tin fluoride (SnF$_2$) (space group No. 92), started as P41212
functional: HSE06@PBE
calculated lowest direct bandgap: 4.891 eV

RbMnSb (space group P4/nmm), +3% biaxial strain in the (001) plane
functional: PBE0
calculated lowest direct bandgap: 2.442 eV
largest on-site spin moment: 4.339 Bohr magnetons
experimental value: unstrained RbMnSb (P4/nmm): ordered moment = 4.22 μB (powder, for Mn, 9.9 K, neutron diffraction)

barium titanium tin oxide (Ba$_3$Ti$_2$SnO$_9$) (space group No. 25), +4.5% uniaxial strain along [010]
functional: DFT-PBEsol
calculated lowest direct bandgap: 2.442 eV

GaAl2Sb3 (space group P3m1)
functional: GW (G0W0@PBE)
calculated lowest direct bandgap: 0.822 eV

ZnSiN$_2$ (space group No. 156), at 3 GPa
functional: GW (G0W0@PBE)
calculated lowest direct bandgap: 1.681 eV

tin zinc oxide (SnZnO$_2$) (space group No. 36)
functional: DFT-HSE06
calculated lowest direct bandgap: 2.207 eV

strontium hafnium oxide (SrHfO$_3$) (space group No. 63)
functional: DFT-PBE
calculated lowest direct bandgap: 3.979 eV
experimental value: SrHfO3 (Pnma): band gap = 6.1 eV (film, spectroscopic ellipsometry)

AlBiO3 (space group R-3)
functional: PBE+D3(BJ)
calculated lowest direct bandgap: 3.286 eV

barium calcium tin oxide (BaCaSn$_2$O$_6$) (space group No. 38)
functional: DFT-PBEsol
calculated lowest direct bandgap: 1.867 eV

GeSc$_4$Te$_7$ (space group No. 164), -1.6% biaxial strain in the (0001) plane
functional: LAK
calculated lowest direct bandgap: 1.193 eV

lanthanum lutetium oxide (LaLuO$_3$) (space group No. 11), +2.4% biaxial strain in the (100) plane
functional: DFT-PBE
calculated lowest direct bandgap: 3.961 eV
experimental value: unstrained LaLuO3 (perovskite, Pnma): optical gap = 5.6 eV

SnBiSbTe$_4$, 2D sheet
functional: HSE06@PBE
calculated lowest direct bandgap: 1.036 eV

vacancy-ordered double perovskite Rb2TiCl6 (space group Fm-3m)
functional: DFT-HSE06
calculated lowest direct bandgap: 3.552 eV

Cs$_4$As$_3$Cl$_3$ (space group No. 8), +2% biaxial strain in the (001) plane
functional: HSE06@PBE
calculated lowest direct bandgap: 1.023 eV

cadmium zinc oxide (CdZn$_2$O$_3$) (space group No. 119), -0.75% biaxial strain in the (001) plane
functional: DFT (LDA)
remark: doubtful: the gap is so narrow that the bands may be crossed or inverted
calculated lowest direct bandgap: 0.081 eV

tin bismuth telluride (SnBi$_2$Te$_4$), 2D sheet
functional: DFT-PBEsol
remark: doubtful
calculated lowest direct bandgap: 0.968 eV

clinoenstatite (MgSiO3) (space group P21/c)
functional: PBE+D3(BJ)
calculated lowest direct bandgap: 4.769 eV
experimental value: MgSiO3 (enstatite, Pbca): band gap = 8.8 eV (300 K, normal-incidence specular reflectance)

CsPt2Se3 (space group R-3m)
functional: HSE06@PBE
calculated lowest direct bandgap: 1.712 eV

zinc mercury sulfide (Zn$_5$HgS$_6$) (space group No. 156)
functional: WC
calculated lowest direct bandgap: 0.814 eV

sodium lithium tantalum oxide (NaLiTa$_2$O$_6$) (space group No. 146)
functional: HSE06@PBE
calculated lowest direct bandgap: 5.198 eV

SrHF (space group F-43m)
functional: TPSS
calculated lowest direct bandgap: 5.290 eV

beta-Sn3N4 (space group P63/m)
functional: HSE06@PBE
calculated lowest direct bandgap: 1.462 eV
experimental value: Sn3N4 (γ, spinel, Fd-3m): band gap = 1.55 eV

ScInYGaN$_4$ (space group No. 10), -0.8% uniaxial strain along [100]
functional: WC
calculated lowest direct bandgap: 0.225 eV

Ga2O3 (space group R3m)
functional: DFT-HSE06
calculated lowest direct bandgap: 3.781 eV
experimental value: Ga2O3 (β, monoclinic, C2/m): smallest direct gap = 4.76 eV

cuprite Cu$_2$O, +2.4% biaxial strain in the (001) plane, other dimensions held
functional: AM05
calculated lowest direct bandgap: 0.350 eV
experimental value: unstrained Cu2O (cuprite, Pn-3m): band gap = 2.17 eV (single crystal, 1.2 K, optical absorption)

lanthanum niobium oxide (LaNbO$_4$) (space group No. 115), on the lattice of YNbO4
functional: MS2
calculated lowest direct bandgap: 1.601 eV
experimental value: unstrained LaNbO4 (monoclinic fergusonite, C2/c): band gap = 4.35 eV (powder, UV-vis diffuse reflectance)

AlBN$_2$ (space group No. 12)
functional: DFT-HSE06
calculated lowest direct bandgap: 4.043 eV

lanthanum yttrium oxide (La$_3$YO$_6$) (space group No. 6), -0.5% biaxial strain in the (001) plane
functional: DFT-r2SCAN
calculated lowest direct bandgap: 4.390 eV

cadmium zinc sulfide (CdZn$_2$S$_3$) (space group No. 156), +1.2% biaxial strain in the (0001) plane
functional: PBE0
calculated lowest direct bandgap: 3.114 eV

niobium oxide (NbO$_2$) (space group No. 88), +1.5% biaxial strain in the (001) plane, other dimensions held
functional: DFT-PBEsol
remark: doubtful: the gap is so narrow that the bands may be crossed or inverted
calculated lowest direct bandgap: 0.467 eV

NaAuBr2 (space group R-3m), at 2 GPa
functional: DFT-r2SCAN
calculated lowest direct bandgap: 1.525 eV

magnesium mercury zinc telluride (Mg$_2$HgZn$_3$Te$_6$) (space group No. 156)
functional: HSE06@PBE
calculated lowest direct bandgap: 1.348 eV